Calculated properties

Crystal; Space group; Case; expt.; Functional; Remark; Result
hafnium oxide; P42/nmc; at 2.5 GPa; HfO2 (phase not stated) at ambient pressure: electronic permittivity 4 (from refractive index squared); PBE; -; "wavenumber of the lowest-lying optical phonon at the Brillouin zone centre (negative if imaginary) 66.33 cm-1; mean electronic dielectric constant ε_∞ 5.037"
SnGeSc2Te5; R3m; -; -; rev-vdW-DF2; -; "density 5.653 g/cm3; mean nearest-neighbor separation 2.883 Å; lattice parameter along the a axis 4.129 Å; cell parameter along the c axis 54.85 Å; avg. NN distance at the Sc site (6 neighbors) 2.938 Å"
Ti2VWSi8; C222; -2% equibiaxial strain in (001); -; r²SCAN; -; "lattice parameter along the a axis 7.996 Å; lattice constant b 8.306 Å; cell parameter along the c axis 4.692 Å; density 5.917 g/cm3; mean nearest-neighbor separation 2.459 Å; minimum first-shell coordination distance d_min of W 2.533 Å"
Nb4Se3; R-3m; -; -; r²SCAN; -; N(E) within ~0.2 eV of E_F 0.725 states/eV per atom
NaCrWS4; P2/m; -; -; PBE; -; "lattice parameter along the a axis 5.750 Å; lattice constant b 3.385 Å; cell parameter along the c axis 7.412 Å; density 4.597 g/cm3; mean nearest-neighbor separation 2.460 Å; cell angle beta (conventional cell) 104.3 °"
sodium niobate; Pm-3m; -; -; MACE-MPA-0 (machine-learned potential); -; "Voigt–Reuss–Hill shear modulus 93.70 GPa; E_Hill 238.6 GPa; stiffness matrix element C11 373.2 GPa; stiffness matrix element C12 76.14 GPa; stiffness matrix element C44 68.23 GPa; polycrystalline Poisson's ratio ν (Hill average) 0.273"
β-germanium nitride; P63/m; P63 before optimization; -; HSE06@PBE; -; calculated minimum direct energy gap 3.599 eV
vacancy-ordered double perovskite rubidium hexabromostannate; -; at 3 GPa; -; PBEsol; -; extraordinary minus ordinary refractive index 0.000
B19 TiPt; -; -; -; PBE; -; heat of formation -0.93 eV/atom
δ-niobium nitride; -; at 10 GPa; -; PBEsol; -; "N(E) within ~0.2 eV of E_F 0.462 states/eV per atom; average Fermi velocity 8.664 10⁵ m/s"
alpha-silicon nitride; P31c; -; volume 10.49 Å³/atom (diffraction); PET-MAD-S 1.6+D3(BJ) (machine-learned potential); -; V/N 10.3 A^3/atom
Si2CGe; P-4m2; -; -; r²SCAN; -; V/N 15.1 A^3/atom
ReMoO6; P4/nmm; -4.5% biaxial strain in the (001) plane, other dimensions held; -; r²SCAN; doubtful; E_strain 104.6 meV per atom
Pb2SnTiS6; Amm2; -; -; HSEsol; -; calculated band gap E_g 1.85 eV
wurtzite indium phosphide; P63mc; -; "InP (F-43m): longitudinal speed of sound 5.13 km/s; InP (cubic, F-43m): Knoop hardness 430 kgf/mm², or 4.22 GPa; InP (zincblende, F-43m): Poisson's ratio 0.369 (300 K, stress and strain within {111} plane; derived from measured elastic constants, ultrasonic wave velocity), transverse speed of sound 3.1 km/s (300 K)"; PBEsol+D3(BJ); -; "stiffness matrix element C33 134.3 GPa; stiffness matrix element C44 25.99 GPa; polycrystalline Poisson's ratio ν (Hill average) 0.302; calculated Vickers hardness (empirical relation) 4.770 GPa; polycrystalline longitudinal sound velocity 4.812 km/s; polycrystalline shear wave velocity 2.562 km/s"
Mg2ZnO3; P-3m1; +2% equibiaxial strain in (0001); -; revTPSS; -; electron band mass 0.28 mₑ
ordered Ga0.5Al0.5N; P3m1; -; -; PW91; doubtful: it includes the strain energy of another functional's geometry; ΔE (vs. Pm phase) 3.38 meV per atom
Zr3TiSnAl3; Pm; -; -; PBE; -; calculated band gap E_g 0.00 eV
InGaScAlO6; R3; -1% strain applied along the [0001] axis; -; LDA; -; calculated band gap E_g 3.03 eV
α-tin; -; -; density 5.8 g/cm³ (α, 293 K), a = 6.483 Å (90 K); PBE; -; "density 5.398 g/cm3; mean nearest-neighbor separation 2.873 Å; lattice parameter along the a axis 6.635 Å; avg. NN distance at the Sn site (4 neighbors) 2.873 Å"
BVSi2; R3m; at 8 GPa; -; WC; -; "N(E) within ~0.2 eV of E_F 0.440 states/eV per atom; average Fermi velocity 4.712 10⁵ m/s"
ordered ZnS0.5Se0.5; P63mc; +3% equibiaxial strain in (0001); -; PBE; without LO-TO splitting; ω_max(Γ) 310 cm-1
cesium dihydrogen arsenate; P21/m; +1% strain along [100], no Poisson relaxation; -; PBE; -; "mean nearest-neighbor separation 1.519 Å; minimum first-shell coordination distance d_min of Cs 3.199 Å; maximum distance from Cs to its first-shell neighbors 3.758 Å"
BiRuLa2O6; R3; at 2.5 GPa; -; SCAN; -; calculated band gap E_g 0.00 eV
BaBi2Pb; P4/mmm; -; -; r2SCAN+rVV10; -; heat of formation -0.55 eV/atom
fluorite-type nickel disilicide; -; +3% equibiaxial strain in (110); -; revTPSS; -; "N(E) within ~0.2 eV of E_F 0.327 states/eV per atom; average Fermi velocity 6.271 10⁵ m/s"
SrCaGaTaO6; I-4; +2.4% equibiaxial strain in (001); -; r²SCAN; -; out-of-plane strain normal to (001) -1.776 %
Fe3NiB2; Fmm2; +2.4% [100]/[010] shear strain; -; PBE; -; total magnetic moment per atom 1.05 Bohr magnetons per atom
HfSSe; P2/m; +1.5% equibiaxial strain in (100); -; PET-OMat-S+D3(BJ) (machine-learned potential); -; "E_strain 4.830 meV per atom; mean in-plane normal stress in the tension-positive convention 2.166 GPa"
vanadium dioxide; Imma; ferromagnetic configuration; VO2 (distorted TiO2 type, P21/c): formation enthalpy -718 kJ/mol; LDA; doubtful: it includes the strain energy of another functional's geometry; heat of formation -2.63 eV/atom
GePbCSn; P3m1; -; -; MS2; doubtful: it includes the strain energy of another functional's geometry; heat of formation 0.76 eV/atom
sodium orthostannate; P-1; -; -; PBE; -; maximum distance from O to its first-shell neighbors 2.008 Å